Benchmark for Sc2In (P63/mmc)

### Lattice constant a
| source | value | notes |
|---|---|---|
| experiment | 5.05 Å | powder |
| DFT-PBE | 5.048 Å | calculated |
| DFT-PBEsol | 4.988 Å | calculated |
| DFT-r2SCAN | 5.044 Å | calculated |

### Lattice constant c
| source | value | notes |
|---|---|---|
| experiment | 6.3 Å | powder |
| DFT-r2SCAN | 6.288 Å | calculated |
| DFT-PBEsol | 6.195 Å | calculated |
| DFT-PBE | 6.28 Å | calculated |